the barium palladium neptunium sulfide BaPdNp2S4 in Cmcm was studied in r2SCAN, where its distance to the next valence band of its spin equals 0.18 eV.
Within r2SCAN+rVV10, C6H10N4O in P-1 is found to have a volume of 9.8 Å³ per atom. In the lab, it shows a volume of 10.34 Å³/atom (123 K, diffraction).
Within r2SCAN, the hafnium silicide HfSi2 in P6_222 is found to have a reflectance (450 nm) of 50 %, a reflectance (550 nm) of 52 %, a reflectance (633 nm) of 50 % and a reflectance (650 nm) of 50 %.
the magnesium scandium indium selenide MgScInSe3 in Cmcm was studied in r2SCAN+rVV10 shifted to the HSE06 gap, where its refractive index at long wavelengths equals 2.86, its electronic permittivity equals 8.17, its refractive index at 589 nm equals 3.29, its birefringence at long wavelengths equals 0.063, its birefringence at 589 nm equals 0.150 and its onset of direct absorption at 1 per μm equals 2.45 eV.
Ti4GeC2Bi in P-6m2 was studied in r2SCAN, where its mean interband ε2 from 800 to 2500 nm equals 31.
cubic Cs2AgSbCl6 was studied in r2SCAN+rVV10, where its mean Bader basin volume (Cs) equals 38.3 Å³, its mean Bader basin volume (Ag) equals 18.1 Å³, its mean Bader basin volume (Sb) equals 18.1 Å³ and its mean Bader basin volume (Cl) equals 31.0 Å³.
Within r2SCAN, the Cr-Ni-Cu compound CrNi4Cu in P4/mmm is found to have a volume of 11.0 Å³ per atom.
Within r2SCAN, TlCrSeO6 in P312 is found to have a mean Bader charge (Tl) of 1.76 e, a mean Bader charge (Cr) of 1.90 e, a mean Bader charge (Se) of 2.83 e and a mean Bader charge (O) of -1.08 e.
Within r2SCAN, ordered Mg0.5Cd0.5S in P1 is found to have a r2SCAN gap without the coupling of 2.48 eV.
Within r2SCAN, the Ba-Pt-Ga compound BaPtGa3 in I4mm is found to have a width of hyperbolic range of 0.00 eV and a mean interband ε2 from 800 to 2500 nm of 37.
CdAl2I8 in C2/m was studied in r2SCAN+rVV10, where its nearest neighbours (Al–I) equals 2.50 Å and its nearest neighbours (Cd–I) equals 2.97 Å.
Within r2SCAN, the Sc-Mg-Ag compound ScMgAg4 in C2/m is found to have a volume of 18.2 Å³ per atom.